{"compound": "La2Sc3LuO9", "space_group": "P3m1", "method": "BEEF-vdW", "calculated min. direct gap [eV]": 3.337}
{"compound": "ScMnIr4", "space_group": "#216", "method": "rMS-RPBEl", "remark": "not the ground state", "electronic density of states near the Fermi level (within about 0.2 eV) [states/eV per atom]": 0.910, "spin polarisation near the Fermi level [%]": -0.39, "highest spin moment of any atom [μB]": 4.213}
{"compound": "cubic CsPbCl3", "system": "(001)-plane biaxial strain: -1%", "method": "PBEsol", "V/N [Å³/atom]": 35, "measured": "unstrained CsPbCl3 (Pm-3m): volume = 35.22 Å³/atom (diffraction)"}
{"compound": "Be2Si2BiAs3", "space_group": "#5", "method": "HSE06", "calculated min. direct gap [eV]": 1.263, "median optical transition energy [eV]": 4.840}
{"compound": "MnFe5Co6", "space_group": "#65", "method": "PBEsol", "remark": "doubtful", "bulk modulus B_0 [GPa]": 130}
{"compound": "Zr2HfRh3", "space_group": "#71", "method": "RPA@r2SCAN", "ΔH_f [eV/atom]": -0.9}
{"compound": "CaAuLi3", "space_group": "#107", "method": "MACE-MPA-0 (machine-learned potential)", "V/N [Å³/atom]": 23}
{"compound": "Co6Cu", "space_group": "#12", "method": "PBEsol", "total magnetic moment per atom [μ_B/atom]": 1.4}
{"compound": "HfSnPt2S8", "space_group": "P2/m", "system": "+1% biaxial strain in the (001) plane", "method": "TM", "calculated electronic band gap [eV]": 0.0}
{"compound": "Ti2FeCu", "space_group": "P4/mmm", "method": "MACE-MPA-0 (machine-learned potential)", "bulk modulus B_0 [GPa]": 130}
{"compound": "BaAgCl6", "space_group": "#12", "method": "PBEsol", "crystal density [g/cm³]": 3.786, "mean nearest-neighbour distance [Å]": 2.527, "lattice parameter a [Å]": 7.539, "b-axis length [Å]": 9.466, "unit-cell parameter c [Å]": 6.030, "angle between the a and c axes of the conventional cell [°]": 111.0}
{"compound": "HfBr2I2", "space_group": "#65", "system": "fixed PtBr2I2 cell", "method": "HSEsol", "calculated electronic band gap [eV]": 1.6}
{"compound": "In4GaSb2As3", "space_group": "#8", "system": "(100)-plane biaxial strain: +1%", "method": "PBEsol", "V/N [Å³/atom]": 30}
{"compound": "Ti2Co4CuRh", "space_group": "P4/mmm", "system": "at 7.5 GPa", "method": "r2SCAN", "remark": "doubtful", "total magnetic moment per atom [μ_B/atom]": 0.5}
{"compound": "Sc7Fe2Te2", "space_group": "#44", "method": "PET-OMat-S (machine-learned potential)", "ΔH_f [eV/atom]": -0.5}
{"compound": "TlSbF6", "space_group": "#148", "system": "fixed TlUF6 cell", "method": "HSE06", "calculated min. direct gap [eV]": 5.767, "hole effective mass (harmonic mean over directions) [m_0]": 3.133}